First-principles data

Measurements on Cl1 N1 U1 (P4/nmm) find a volume of 17.97 Å³/atom (diffraction).
Q: What does MACE-MPA-0 (machine-learned potential) give for tetragonal Cl1 N1 U1 (P4/nmm)?
A: The average volume per atom is 17.6 Å³/atom.

Task: estimate the TASK result for C5H7Br2N5 (Pnma) (on the lattice of C5H7Cl2N5).
Answer: calculated E$_g$^dir 3.231 eV

Q: What does PET-MAD-S 1.6 (machine-learned potential) give for hexagonal Nb1 S8 Ti7 (P-6m2) (remark: without LO-TO splitting)?
A: The highest Γ-point phonon frequency is 372 cm^-1.

Q: What does DFT-HSE06 give for orthorhombic Br4 Hg1 Li2 (Fmm2)?
A: The unit cell dimension a is 8.489 Å, the b-axis lattice constant is 8.490 Å, the unit-cell edge length c is 11.78 Å, the crystal density is 4.178 g/cc and the mean NN distance is 2.559 Å.

Q: What does rVV10 give for monoclinic C$_4$H$_7$N$_3$S$_2$ (P2$_1$/c) (remark: doubtful: the cells may differ in a second way, such as a distortion that only some of them made, so their differences needn't come from the stated change)?
A: The average volume per atom is 10.7 Å³/atom.

Q: What does DFT-r2SCAN give for hexagonal As1 Au1 Sr1 (P6$_3$/mmc)?
A: The K$_0$ is 64 GPa.

Q: What does DFT-r2SCAN give for monoclinic Al3 As2 Ga1 N1 P1 (Cm)?
A: The CBM effective mass is 0.21 m_e.

Q: What does PET-OMat-S (machine-learned potential) give for tetragonal Ni9 Sb2 Zn1 (I4/mmm) (I4/mmm-ordered, unlike-pair fraction 56%)?
A: The E − E(P4/mmm ordering) is -3.267 meV atom⁻¹.